- monoclinic LiAuP2 (space group C2/m): HSEsol calculated band gap 0.68 eV
- trigonal PdNiSn2 (space group P-3m1): MACE-MPA-0 (machine-learned potential) elastic constant C44 56.36 GPa, Poisson's ratio (Hill average) 0.332, longitudinal speed of sound in a polycrystal 4.010 km/s, transverse speed of sound in a polycrystal 2.010 km/s, elastic Debye temperature 250.5 K
- orthorhombic Sr2BeP2(100) surface (space group Cmc21), 7.9 Å film: HSE calculated band gap 1.50 eV
- Y2AuZn5 (space group P21/m): GGA-PBEsol density of states within about 0.4 eV of the Fermi level 0.538 states/eV per atom
- orthorhombic RhCo5Ni2 (space group Pmmn): GGA-PBEsol magnetic moment 1.33 μB per atom
- rhombohedral La2GeI2 (space group R-3m): HSE06+D3 calculated smallest direct gap 0.818 eV, hole mass (harmonic mean over directions) 0.727 m_e
- tetragonal SnGe6Si (space group I-4), aluminum substituting for germanium (site 2 of 3), 1 in 24: HSE (remark: doubtful: the cell isn't fully relaxed) calculated widest gap near the Fermi level 0.430 eV, calculated gap between filled and empty levels 0.000 eV
- tetragonal MgMn2Rh3 (space group P4/mmm): HSE density of states within about 0.2 eV of the Fermi level 0.510 states/eV per atom, spin polarisation near the Fermi level 25.21 %, largest spin moment on one atom 4.223 μB
- orthorhombic Pb5SSe2Te2 (space group Fmm2), bromine substituting for tellurium (site 1 of 2), 1 in 6: r²SCAN (remark: doubtful) substitution energy -0.27 eV
- Ti3Fe4Ga (space group P4/mmm), neutral Ti vacancy (14-fold site), 32-atom cell: GGA-PBEsol mean outward shift of the defect site's first shell of neighbours -0.029 Å, largest shift of a host atom 0.120 Å
- rhombohedral Sc4NiCu2Ga(11-20) surface (space group R-3m), 6.8 Å film: GGA-PBEsol work function 3.75 eV
- triclinic CaGe2O5, platinum substituting for calcium, 1 in 4: r²SCAN lattice constant a 5.360 Å, lattice constant b 5.518 Å, lattice constant c 6.983 Å, mean distance from the doped site to its 8 nearest neighbours 2.507 Å, change in volume per atom -0.874 %
- hexagonal TaW3S2Se6 (space group P-6m2), neutral sulfur interstitial, 48-atom cell, from the pure elements: HSE06+D3(BJ) (remark: doubtful: it includes the strain energy of another functional's geometry) formation energy 1.13 eV
- B20 PdAl, zinc substituting for palladium, 1 in 16: DFT-LDA (remark: doubtful: it includes the strain energy of another functional's geometry) substitution energy 1.41 eV
- Y3AgAl3Ge2 (space group P-62m), (10-10) surface, 6.0 Å film: HSE density of states within about 0.2 eV of the Fermi level 0.175 states/eV per atom
- tetragonal BaLaO (space group P4/nmm), neutral oxygen vacancy, 24-atom cell: r²SCAN mean outward shift of the defect site's first shell of neighbours 0.072 Å, largest shift of a host atom 0.072 Å
- IrNi4 (space group I4/m): PET-OMat-S (machine-learned potential) elastic constant C44 136.8 GPa, Poisson's ratio (Hill average) 0.306, longitudinal speed of sound in a polycrystal 5.362 km/s, transverse speed of sound in a polycrystal 2.832 km/s, elastic Debye temperature 416.6 K
- Y2ZnAl (space group Amm2), neutral Zn vacancy, 24-atom cell, from the pure elements: DFT-LDA (remark: doubtful: it includes the strain energy of another functional's geometry) formation energy 1.83 eV
- monoclinic B3Si (space group C2/m), mercury substituting for boron (site 4 of 4), 1 in 48: HSE (remark: doubtful: the cells may be in different spin or electronic states, so their differences needn't come from the stated change) calculated widest gap near the Fermi level 0.660 eV, calculated gap between filled and empty levels 0.000 eV; vs lab value: undoped B3Si (Imma): band gap = 2.0 eV (diffuse reflectance)
- triclinic Ga2PSb (space group P1), neutral gallium interstitial, 24-atom cell, from the pure elements: DFT-LDA (remark: doubtful: it includes the strain energy of another functional's geometry) formation energy 1.73 eV
- tetragonal Hf4AuS8 (space group I-4m2), neutral sulfur vacancy (4-fold site), 26-atom cell: HSE density of states within about 0.4 eV of the Fermi level 0.276 states/eV per atom
- Ca2Pd2CuGe3 (space group Pm): GGA-PBEsol volume 18.8 Å³ per atom
- orthorhombic CaAgBi (space group Cmc21), platinum substituting for silver, 1 in 8: PET-OMAD-S (machine-learned potential) substitution energy -0.31 eV
- NaTlS2 (space group C2/m): PET-MAD-S 1.6 (machine-learned potential) shear modulus (Hill average) 12.06 GPa, Young's modulus (Hill average) 33.41 GPa, Poisson's ratio (Hill average) 0.385, longitudinal speed of sound in a polycrystal 3.444 km/s, transverse speed of sound in a polycrystal 1.487 km/s, elastic Debye temperature 178.0 K